Computed values

Within DFT (r2SCAN), Cd2Pb2S3Te [R3m] is found to have a V/N of 32.7 Å³/atom.
Ti2Ba3Te6 [I4/mmm] was studied in DFT (PBEsol), where its V/N equals 34.6 Å³/atom.
Fe2O3 [R-3c] was studied in PET-OMat-S (machine-learned potential), where its V/N equals 10.6 Å³/atom. In the lab, it shows a volume of 10.09 Å³/atom (diffraction).
Sc3CdN [Pm-3m] was studied in r2SCAN+rVV10, where its V/N equals 17.6 Å³/atom.
Nb3Ru2Mo [Amm2] was studied in DFT (PBEsol), where its V/N equals 15.7 Å³/atom.
Within PET-MAD-S 1.6+D3(BJ) (machine-learned potential), Zn2Mg5O7 [I4/mmm] is found to have a V/N of 9.3 Å³/atom.
B2 AlRh [Pm-3m] (ε_biax = -2% in the (111) plane) was studied in DFT (PBEsol), where its V/N equals 12.8 Å³/atom.
NiAs-type MgSe [P63/mmc] (+3% biaxial strain in the (0001) plane) was studied in DFT (PBEsol), where its V/N equals 21.2 Å³/atom.